compound & symmetry & system & theory & calculated minimum direct energy gap [eV] & experiment \\
\hline
Ag1 I1 O4 & I-42m & - & HSE06@PBE & 2.889 & - \\
ordered CdS$_{0.5}$Se$_{0.5}$ & P3m1 & - & HSE06 & 1.794 & - \\
tin(IV) sulfide (SnS$_{2}$) & I-42d & (110) surface plane, 8.1 Å slab & HSE06@PBE & 2.709 & bulk SnS2 (CdI2 type, P-3m1): smallest direct gap 2.88 eV (single crystal, forbidden direct transitions, optical absorption) \\
(110) Cl1 Cs1 F1 Rb1 surface & P4mm & 12.6 Å slab & LDA & 4.662 & - \\
(110) zinc-blende Si$_{0.5}$Ge$_{0.5}$ surface & F-43m & d$_{slab}$ = 9.8 Å, hydrogen termination & HSE06@PBE & 1.669 & - \\
(110) ordered Si$_{0.5}$Sn$_{0.5}$ surface & F-43m & d$_{slab}$ = 8.6 Å, hydrogen termination & HSE06@PBE & 1.778 & - \\
BiSbTe3 & P2/m & sheet, 2 layers & PBE+D3(BJ) & 0.485 & - \\
galena (PbS) & Fm-3m & (110) surface, 8.5 Å film & HSE06 & 2.135 & bulk PbS (rocksalt, Fm-3m): smallest direct gap 0.41 eV (300 K, direct) \\
24H-cadmium(II) iodide & - & two-dimensional structure, layer count 1 & r2SCAN+D3(BJ) & 3.119 & CdI2 (P63mc): smallest direct gap 3.8 eV (at an unstated temperature, by optical reflectivity, on a single crystal) \\
Mg2SnSiN4 & I-4 & - & PBE+D3 & 2.602 & - \\
(110) 3C-carborundum surface & - & d$_{slab}$ = 7.7 Å, hydrogen termination & revPBE & 2.273 & bulk SiC (cubic, F-43m): smallest direct gap 6.0 eV (300 K) \\
boron nitride (BN) & Fmm2 & two-dimensional structure, 2-layer stack & revPBE & 4.415 & BN (hexagonal (layered), P63/mmc): smallest direct gap 6.42 eV (film, 300 K, photocurrent excitation spectroscopy) \\
tantalum(V) oxide (Ta$_{2}$O$_{5}$) & Pmmn & (010) surface plane, 6.6 Å slab & HSE06@PBE & 4.750 & bulk Ta2O5 (Amm2): band gap 4.0 eV (powder, diffuse reflectance) \\
alpha-NaS & P-62m & (10-10) surface, 4.4 Å film & PBE & 1.681 & - \\
In1 Sb3 Se2 Te4 & Pm & two-dimensional structure, layer count 1 & HSE06 & 1.040 & - \\
ordered GeS$_{0.5}$Se$_{0.5}$ & P2$_{1}$/m & two-dimensional structure, layer count 1 & PBEsol & 1.383 & bulk GeS0.5Se0.5 (alloy, Pnma): smallest direct gap 1.38 eV (polarised absorption and photoreflectance) \\
(001) rock-salt barium monoxide surface & - & 8.2 Å slab & r2SCAN & 2.549 & bulk BaO (NaCl type, Fm-3m): smallest direct gap 3.98 eV (single crystal, 2 K, direct gap at X point) \\
(100) Ge2 Si3 Sn1 surface & Imm2 & d$_{slab}$ = 6.1 Å, hydrogen termination & PBEsol & 1.006 & - \\
(11-20) elemental silicon-XII surface & - & d$_{slab}$ = 7.1 Å, hydrogen termination & AM05 & 1.585 & bulk Si (phase not stated): smallest direct gap 3.4 eV (4.2 K, at the Γ point) \\
(11-20) H3 I1 Sr2 surface & P-3m1 & 8.5 Å slab & LDA & 2.321 & - \\
zirconium orthosilicate (ZrSiO$_{4}$) & - & (110)-cut slab, thickness ≈ 9 Å, Se substituted for the outermost O & HSE06@PBE & 2.948 & - \\
α-quartz GeO2 & P3221 & - & PBE0@PBE & 5.910 & band gap 6.6 eV (hexagonal, quartz type) \\
(11-20) Ge1 Li2 O6 W1 surface & R-3 & 10.1 Å slab & HSE06@PBE & 3.983 & - \\
(11-20) As1 Br1 Ca1 Cd1 surface & P-6m2 & 9.6 Å slab & HSE06 & 2.184 & - \\